Experiment gives CuBr (F-43m) at ambient pressure a volume of 23.03 Å³/atom (diffraction). With DFT (PBEsol), we obtain for CuBr-V (at 2 GPa) a volume per atom of 18.9 Å³/atom.

Calculations on FeCoPtNi [Pmmm] with SevenNet-l3i5 (machine-learned potential) yield a volume per atom of 12.3 Å³/atom.

Calculations on HfSi7C8 [R3m] with DFT (PBE) yield a volume per atom of 11.2 Å³/atom.

With GFN1-xTB (tight binding), we obtain for NbTi3O8 [C2/m] (+1.2% biaxial strain in the (100) plane) a volume per atom of 9.6 Å³/atom.

In experiments on InGaO3 (P63/mmc), the volume is 11.42 Å³/atom (diffraction). Calculations on InGaO3 [R-3] with DFT (PBE) yield a volume per atom of 11.6 Å³/atom.

Calculations on CoAgCu [Imm2] (at 3 GPa) with PET-OMat-S (machine-learned potential) yield a volume per atom of 13.3 Å³/atom.

In experiments on Na2ZnSiO4 (Pc), the volume is 12.51 Å³/atom (diffraction). With PBE+D3, we obtain for Na2ZnSiO4 [C2221] a volume per atom of 12.7 Å³/atom.

With DFT (PBEsol), we obtain for InGa4AlAs6 [P3m1] a volume per atom of 23.6 Å³/atom.

With rigid-ion Morse (force field), we obtain for Mg3MnO4 [Pm-3m] (+2% biaxial strain in the (001) plane) a volume per atom of 10.1 Å³/atom.

Calculations on HfNi2Si2 [I4/mmm] (+3% biaxial strain in the (100) plane) with PET-MAD-S 1.6 (machine-learned potential) yield a volume per atom of 13.6 Å³/atom.

With DFT (PBEsol), we obtain for ordered Ga0.25Al0.75N [P-4m2] (at 10 GPa) a volume per atom of 10.2 Å³/atom.

With MACE-MPA-0 (machine-learned potential), we obtain for MgCdGeSiO6 [R3] a volume per atom of 10.4 Å³/atom.

Experimentally, Ge (Fd-3m) has a volume of 22.64 Å³/atom (298 K, diffraction). Calculations on Ge-I with GFN1-xTB (tight binding) yield a volume per atom of 24.4 Å³/atom.

With PET-MAD-S 1.6 (machine-learned potential), we obtain for Na2SeO [P-6m2] (at 5 GPa) a volume per atom of 16.5 Å³/atom.

In the lab, PtAl2 (Fm-3m) shows a volume of 17.20 Å³/atom (diffraction). With DFT (PBE), we obtain for fluorite-type PtAl2 [Fm-3m] a volume per atom of 17.5 Å³/atom.

Calculations on Rb2HfClI5 [I4mm] (at 2 GPa) with PET-MAD-S 1.6 (machine-learned potential) yield a volume per atom of 36.9 Å³/atom.